With DFT-PBEsol, we obtain for tetragonal AlGa3P4 [P-4m2] a volume of 20.2 Å³ per atom. Calculations on antifluorite Rb2Te [Fm-3m] with DFT-PBE yield a volume of 52.8 Å³ per atom. Calculations on rhombohedral GeC [R-3m] with MACE-MPA-0 (machine-learned potential) yield a volume of 12.9 Å³ per atom. With DFT-PBE, we obtain for RuAl [R-3m] a volume of 13.5 Å³ per atom. In the lab, RuAl (Pm-3m) shows a volume of 13.39 Å³/atom (diffraction). Calculations on rock-salt ZnS [Fm-3m] with PBE+D3(BJ) yield a volume of 16.0 Å³ per atom. As measured, ZnS (8-layer polytype, P63mc) has a volume of 19.71 Å³/atom (diffraction). With DFT-PBE, we obtain for trigonal Bi2O2S [P-3m1] a volume of 19.4 Å³ per atom. Calculations on wurtzite ZnO [P63mc] (at p = 4 GPa) with DFT-PBE yield a volume of 12.1 Å³ per atom. When ZnO (P63mc) at ambient pressure is measured, the volume is 11.90 Å³/atom (293 K, diffraction). With DFT-PBE, we obtain for hcp Ti a volume of 17.3 Å³ per atom. In the lab, it shows a volume of 17.66 Å³/atom (diffraction). With DFT (r2SCAN), we obtain for hexagonal VNbN2 [P-6m2] a volume of 9.6 Å³ per atom. With DFT (LDA), we obtain for IrCu [P4/mmm] a volume of 12.6 Å³ per atom. With DFT (r2SCAN), we obtain for trigonal NbTaSi [P3m1] a volume of 17.6 Å³ per atom. Calculations on Hf2CO [R3m] with DFT (r2SCAN) yield a volume of 15.3 Å³ per atom. With PET-MAD-S 1.6 (machine-learned potential), we obtain for rock-salt PbSe [Fm-3m] (-1% uniaxial strain along [001]) a volume of 29.4 Å³ per atom. Measurements on unstrained PbSe (Fm-3m) find a volume of 28.71 Å³/atom (diffraction). With DFT-PBE, we obtain for NaLiBr2 [P4/mmm] a volume of 24.5 Å³ per atom. With PET-OMat-S (machine-learned potential), we obtain for C15 ZrV2 [Fd-3m] a volume of 16.5 Å³ per atom. In the lab, it shows a volume of 17.15 Å³/atom (diffraction). Calculations on hcp Ag [P63/mmc] ((0001) biaxial strain, ε = +1%) with PET-MAD-S 1.6 (machine-learned potential) yield a volume of 17.7 Å³ per atom. Experiment gives unstrained Ag (P63/mmc) a volume of 17.81 Å³/atom (diffraction). With DFT-PBEsol, we obtain for fluorite-type Ga2Pt ((110) biaxial strain, ε = +2%) a volume of 17.4 Å³ per atom. When unstrained Ga2Pt (Fm-3m) is measured, the volume is 17.21 Å³/atom (diffraction). With DFT (r2SCAN), we obtain for trigonal NbTaC [P3m1] (1/1 superlattice) a volume of 14.0 Å³ per atom. With MS2, we obtain for tetragonal AlGaP2 [P-4m2] a volume of 20.6 Å³ per atom. With DFT-PBEsol, we obtain for tetragonal Ru2NbAl [P4/mmm] a volume of 14.4 Å³ per atom. In the lab, Ru2NbAl (Fm-3m) shows a volume of 14.43 Å³/atom (diffraction). With DFT-PBEsol, we obtain for kotulskite (PdTe) ((0001) biaxial strain, ε = +1.5%) a volume of 21.4 Å³ per atom. Experimentally, unstrained PdTe (P63/mmc) has a volume of 21.17 Å³/atom (diffraction). Calculations on WC-type MoP (at p = 8 GPa) with PET-OMAD-S (machine-learned potential) yield a volume of 13.6 Å³ per atom. In the lab, MoP (P-6m2) at ambient pressure shows a volume of 14.35 Å³/atom (diffraction). Calculations on A15 V3Si [Pm-3n] (at p = 6 GPa) with DFT (r2SCAN) yield a volume of 12.4 Å³ per atom. As measured, V3Si (Pm-3n) at ambient pressure has a volume of 13.15 Å³/atom (diffraction). Calculations on Li3Sb [Fm-3m] (+0.8% biaxial strain in the (001) plane) with CHGNet 0.3.0 (machine-learned potential) yield a volume of 17.5 Å³ per atom. Experiment gives unstrained Li3Sb (Fm-3m) a volume of 17.75 Å³/atom (diffraction).